Lattice constant a, by material and method

ThNiSi (I41md). Calculations give 4.085 Å with r²SCAN. Experiment gives 4.07 Å (polycrystal).

cubic Zn3N2. Calculations give 9.716 Å with r²SCAN. Experiment gives 9.76 Å (D5_3 (bixbyite type), diffraction), 9.769 Å (anti-bixbyite cubic, synchrotron powder X-ray diffraction) and 9.763 Å (anti-bixbyite type).

GdRu3B2 (P6/mmm). Calculations give 5.469 Å with GGA-PBEsol. Measurements give 5.493 Å (diffraction) and 5.508 Å (hexagonal CeCo3B2 type).

K2NiF4-type Rb2NiF4. Calculations give 4.075 Å with r²SCAN and 4.061 Å with GGA-PBEsol. Experiment gives 4.087 Å (tetragonal, X-ray powder diffraction).

CsCo2Se2 (I4/mmm). Calculations give 3.836 Å with GGA-PBEsol and 3.899 Å with r²SCAN. In the lab it is 3.914 Å (single crystal, 10 K, single-crystal neutron diffraction on a triple-axis spectrometer) and 3.842 Å (100 K, neutron powder diffraction).

B2 ScPt. Calculations give 3.229 Å with DFT-LDA, 3.303 Å with GGA-PBE, 3.285 Å with r²SCAN, 3.28 Å with HSE and 3.26 Å with GGA-PBEsol. Measurements give 3.268 Å (CsCl type) and 3.27 Å (CsCl type).

hexagonal YH3O3. Calculations give 6.268 Å with r²SCAN, 6.356 Å with GGA-PBE, 6.227 Å with GGA-PBEsol and 6.295 Å with HSE. In the lab it is 6.24 Å (Y(OH)3 type), 6.27 Å (hexagonal), 6.261 Å (hexagonal, X-ray diffraction) and 6.268 Å (hexagonal).

ThAu2Si2 (I4/mmm). Calculations give 4.356 Å with r²SCAN. In the lab it is 4.295 Å (ThCr2Si2 type, annealed at 500 C, X-ray powder diffraction).

PH4Br (P4/nmm). Calculations give 6.004 Å with HSE06+D3 and 5.925 Å with r2SCAN+D3(BJ). Experiment gives 6.042 Å (tetragonal).

pyrochlore Gd2Hf2O7. Calculations give 10.48 Å with GGA-PBEsol and 10.6 Å with PBE+U. Measurements give 10.49 Å (ordered cubic pyrochlore, powder) and 10.5 Å (ordered cubic pyrochlore, powder XRD).

Pt3Ga (I4/mcm). Calculations give 5.497 Å with r²SCAN and 5.473 Å with GGA-PBEsol. Measurements give 5.492 Å (γ1', SiU3 type).

KB6 (Pm-3m). Calculations give 4.205 Å with HSE, 4.199 Å with GGA-PBEsol, 4.206 Å with PBE0, 4.223 Å with GGA-PBE and 4.224 Å with LAK. Measurements give 4.233 Å (cubic) and 4.232 Å.

Fe3NiN (Pm-3m). Calculations give 3.775 Å with GGA-PBE, 3.716 Å with GGA-PBEsol and 3.776 Å with r²SCAN. In the lab it is 3.79 Å (cubic, 293 K) and 3.784 Å (cubic, Fe4N type).

SmBi2O4Cl (P4/mmm). Calculations give 3.872 Å with GGA-PBEsol. In the lab it is 3.887 Å (diffraction).

YMo6Se8 (R-3). Calculations give 9.518 Å with r²SCAN. Experiment gives 9.43 Å (rhombohedral, hexagonal axes).

LiYMo3O8 (P3m1). Calculations give 5.775 Å with r²SCAN and 5.748 Å with HSE. Experiment gives 5.781 Å (hexagonal layered Mo3O8 type, powder XRD).